Computed values

HSE06 run on LaInO3 [P63/mmc], at 8 GPa finished: calculated electronic band gap = 3.89 eV
HISS+SOC run on NaBiOTe [P4/nmm, No. 129] finished: calculated electronic band gap = 0.73 eV
evGW0@r2SCAN run on Mg₂V₂O₇ [C2/m, No. 12] (remark: doubtful: the cells may differ in a second way, such as a distortion that only some of them made, so their differences needn't come from the stated change) finished: calculated electronic band gap = 5.04 eV
HSE06 run on SnSe₃ [P4/mmm, No. 123] finished: calculated electronic band gap = 0.00 eV
r2SCAN run on tetragonal BaO2 [I4/mmm], +0.75% uniaxial strain along [110] finished: calculated electronic band gap = 2.72 eV
r2SCAN run on Y₃Sc₃RhSi₂ [P-62m, No. 189] finished: calculated electronic band gap = 0.00 eV
RS-DDH run on BaSnO₃ [Cmcm, No. 63] finished: calculated electronic band gap = 4.31 eV; vs experimental value: BaSnO3 (perovskite, Pm-3m): band gap 3.1 eV
r2SCAN run on CaCrMnP2 [I-4m2], +3% biaxial strain in the (100) plane, other dimensions held finished: calculated electronic band gap = 0.00 eV
DD-r2SCANH run on stannite Cu₂CdSiTe₄ finished: calculated electronic band gap = 1.23 eV
r2SCAN run on Zr₈LiPdAg₂ [I4/mmm, No. 139] finished: calculated electronic band gap = 0.00 eV
PBEsol run on InAlPAs [Pmm2, No. 25], +3% equibiaxial strain in (001) finished: calculated electronic band gap = 0.96 eV
DD-r2SCANH run on Ga₃AlN₄ [P3m1, No. 156], -1.2% equibiaxial strain in (0001) finished: calculated electronic band gap = 4.22 eV; vs experimental value: Al0.25Ga0.75N (alloy): optical gap 4.2 eV (film, nanostructure, 10 K, approximate absorption edge, waveguide layer in GaN quantum dot heterostructure, photoluminescence excitation)
HSE06 run on BaS3 [P-421m] finished: calculated electronic band gap = 2.53 eV; vs experimental value: BaS3 (P-421m): band gap 2.51 eV (nanostructure, diffuse reflectance)
HSE06 run on corundum-type V₂O₃ (remark: doubtful) finished: calculated electronic band gap = 1.10 eV; vs experimental value: V2O3 (monoclinic, antiferromagnetic insulator, C2/c): band gap 0.75 eV (single crystal, optical conductivity)
LDA run on BeS [P42/mnm] finished: calculated electronic band gap = 3.11 eV; vs experimental value: BeS (F-43m): band gap 5.5 eV
HSE06 run on NbSe₂ [P6₃/mmc, No. 194], in the CuSe₂ lattice finished: calculated electronic band gap = 0.00 eV; vs experimental value: unstrained NbSe2 (2H, P63/mmc): band gap 0 eV (a metal, no gap)